First-principles data

Formula, Space group, System, Theory, Result, experiment
ZrNb₃C₄, "Cmmm, No. 65", -, LAK, atomic volume 12.1 Å³ per atom, -
AgNi₂VS₄, "P4̄2m, No. 111", "ε_[110] = -1.2%, uniaxial", HSE06, maximum spin magnetic moment on a single atom 0.963 μ_B; E_strain 0.380 meV atom⁻¹; uniaxial tensile stress (negative in compression) -0.452 GPa, -
WIr4Al3, P4/mmm, on the lattice of WCu4Al3, PBEsol, electronic density of states near the Fermi level (within about 0.2 eV) 0.291 states/eV per atom, -
BaAg3In, I4mm, -, HSE06, atomic volume 26.9 Å³ per atom, -
In₅GaP₅Sb, "Pmm2, No. 25", -, PBE0-1/3, calculated lowest direct bandgap 1.886 eV, -
Sr₂CaInO, "P4/mmm, No. 123", -, HSE06, formation energy -1.36 eV per atom, -
CuGaI₄, "I4̄, No. 82", external pressure of 0.5 GPa, r2SCAN-L, atomic volume 35.5 Å³ per atom, CuGaI4 (I-4) at ambient pressure: volume = 35.91 Å³/atom (diffraction)
W₃TiC₂Si₂, "P3m1, No. 156", -, PET-OMat-S (machine-learned potential), atomic volume 12.9 Å³ per atom, -